Calculated properties

| formula | symmetry | case | theory | remark | result | measured |
|---|---|---|---|---|---|---|
| FeTiLa2O6 | R-3 | -2% biaxial strain in the (0001) plane | GGA-PBEsol | - | a-axis length 5.487 Å; unit-cell parameter c 13.54 Å; density ρ 6.738 g/cm^3; average nearest-neighbor distance 2.036 Å; smallest first-neighbour distance of titanium 1.944 Å; longest Ti bond length in the first coordination shell 1.944 Å | - |
| HgCd2Mg2Te5 | P3m1 | - | PET-OMat-S (machine-learned potential) | - | min. optical phonon freq. at Γ (imag. as negative) 11.49 1/cm | - |
| Ni6MoTa | P-6m2 | at 2.5 GPa | GGA-PBEsol | - | electronic DOS in a window of about ±0.2 eV centered on the Fermi energy 0.680 states/eV per atom | - |
| Ca2HfSnO6 | C2/m | - | SevenNet-0+D3(BJ) (machine-learned potential) | - | bulk modulus K 156 GPa | - |
| nickel(II) oxide (NiO) | R-3m | +2% biaxial strain in the (0001) plane | rigid-ion Morse (force field) | - | average volume per atom 9 Å³/atom | unstrained NiO (Fm-3m): volume = 9.08 Å³/atom (diffraction) |
| GaScSb2 | P3m1 | on the lattice of AlGaSb2 | GGA-PBEsol | - | average nearest-neighbor distance 2.613 Å; mean distance d_avg of the 4 nearest atoms from the Sc site 2.716 Å | - |
| NbHfSr2O6 | P4/mmm | - | vdW-DF-cx | - | electronic DOS in a window of about ±0.2 eV centered on the Fermi energy 0.240 states/eV per atom | - |
| lead(II) selenide (PbSe) | - | sheet, +1% uniaxial strain in its plane, at right angles to a shortest lattice vector, other dimensions held | PET-OMat-S (machine-learned potential) | without LO-TO splitting | ω_max(Γ) 166 1/cm | - |
| Mo2SSe3 | - | sheet | GGA-PBEsol | - | electron band mass 0.59 mₑ | - |
| Cd2SSe | R3m | +0.5% biaxial strain in the (0001) plane | Stillinger-Weber (force field) | without LO-TO splitting | ω_max(Γ) 361 1/cm | - |
| CuYTe2 | P3m1 | +1.2% biaxial strain in the (10-10) plane | GGA-PBEsol | without LO-TO splitting | ω_max(Γ) 181 1/cm | - |
| FeMnTa2 | P4/mmm | - | GGA-PBEsol | - | net magnetic moment μ 0.2 Bohr magnetons per atom | - |
| Mg4S2SeTe | P2/m | - | GGA-PBEsol | - | density ρ 3.793 g/cm^3; average nearest-neighbor distance 2.672 Å | - |
| Ge3Sn3N8 | P-6 | - | SevenNet-0 (machine-learned potential) | - | GH 46.78 GPa; E_Hill 124.1 GPa; elastic stiffness coefficient c11 177.1 GPa; elastic stiffness coefficient c12 101.6 GPa; elastic stiffness coefficient c13 66.76 GPa; elastic stiffness coefficient c33 251.4 GPa | - |
| GaInPSb | P3m1 | on the lattice of InGaAsSb | PET-OMAD-S (machine-learned potential) | - | GH 23.57 GPa; E_Hill 59.33 GPa; elastic stiffness coefficient c11 70.23 GPa; elastic stiffness coefficient c12 27.96 GPa; elastic stiffness coefficient c13 19.50 GPa; elastic stiffness coefficient c33 96.11 GPa | - |
| Ca2Cs2Cl5Br | Cmmm | - | AM05 | - | electron band mass 0.59 mₑ | - |